Simulation summary

Calculations on the silver aluminum oxide AgAlO2 (P63/mmc) (strained +2.25% in shear between [11-20] and [0001]) with DSH yield a theoretical smallest direct gap of 4.606 eV.
In the lab, unstrained ZrSe2 (P-3m1) shows a smallest direct gap of 1.61 eV. With optB88-vdW, we obtain for ZrSe2 (R-3m) (+1.5% biaxial strain in the (0001) plane) a theoretical smallest direct gap of 1.039 eV.
With DD-RSH-CAM, we obtain for ordered Cs0.5KRb0.5AuP (Pm) ((001) plane strained biaxially by +2%, remaining dimensions unchanged) a theoretical smallest direct gap of 1.909 eV.
Calculations on HgYOSe (C2) (keeping the HgBiOSe lattice) with r2SCAN0 yield a theoretical smallest direct gap of 3.391 eV.
Calculations on the indium gallium phosphide InGa2P3 (Pmm2) with GGA-PBEsol yield a theoretical smallest direct gap of 1.113 eV.
Experimentally, LaAlO3 (R-3c) has a band gap of 5.6 eV (perovskite). With HSE, we obtain for rhombohedral LaAlO3 (R-3c) a theoretical smallest direct gap of 5.376 eV.
Experiment gives BiSBr (Pnma) a smallest direct gap of 1.97 eV (nanostructure, diffuse reflectance). Calculations on BiSBr (P3m1) with RS-DDH+SOC yield a theoretical smallest direct gap of 1.716 eV.
Calculations on EuMnSbF (Pmmn) with r²SCAN yield a theoretical smallest direct gap of 0.158 eV.
Calculations on LaSi2TaO8 (I-4m2) with HSE yield a theoretical smallest direct gap of 4.755 eV and a hole mass (harmonic mean over directions) of 1.196 m_e.
When LaScO3 (Pnma) is measured, the band gap is 6.0 eV (onset of optical conductivity). Calculations on the lanthanum scandium oxide LaScO3 (P-6m2) with PBE0 yield a theoretical smallest direct gap of 4.113 eV.
Calculations on PbSb2O6 (C2/m) (on the lattice of PbV2O6) with HSE yield a theoretical smallest direct gap of 2.556 eV.
With GGA-PBEsol, we obtain for Cd2PbS2Te (P3m1) a theoretical smallest direct gap of 0.436 eV.
With HISS, we obtain for BaAs2P (C2/m) a theoretical smallest direct gap of 1.691 eV and a hole mass (harmonic mean over directions) of 0.524 m_e.
With HSE, we obtain for B2CSe (I-42d) a theoretical smallest direct gap of 1.587 eV and a hole mass (harmonic mean over directions) of 0.331 m_e.
Calculations on Ba2SrB2O6 (C2/m) with r2SCANh yield a theoretical smallest direct gap of 5.076 eV.
Calculations on Cs2ThCl4IBr (Cm) with GGA-PBEsol yield a theoretical smallest direct gap of 3.986 eV.
Calculations on Mg2Se3O (P21) (keeping the Mg2S3O lattice) with HSE yield a theoretical smallest direct gap of 2.063 eV.
With HSE, we obtain for ordered Sc0.4Ga0.2Al0.4N (I-4m2) (keeping the In2GaAl2N5 lattice) a theoretical smallest direct gap of 3.617 eV.
With HSE, we obtain for Zn4Hg2Se2TeS3 (C2) a theoretical smallest direct gap of 1.518 eV.
With r2SCANh, we obtain for RbTlPb2Cl6 (R3) a theoretical smallest direct gap of 3.963 eV.
With HSE, we obtain for B7N5As2 (I-4m2) a theoretical smallest direct gap of 1.188 eV.
With HISS, we obtain for MgZn6Se6Te (R3m) (keeping the MgCd6Se6Te lattice) a theoretical smallest direct gap of 1.226 eV.
With HSE, we obtain for CaMg2Bi2 (P-3m1) (-0.75% biaxial strain in the (0001) plane) a theoretical smallest direct gap of 1.183 eV.
Calculations on CaLaAgSeTe2 (Cmcm) (keeping the SrLaAgSeTe2 lattice) with HISS+SOC yield a theoretical smallest direct gap of 1.930 eV.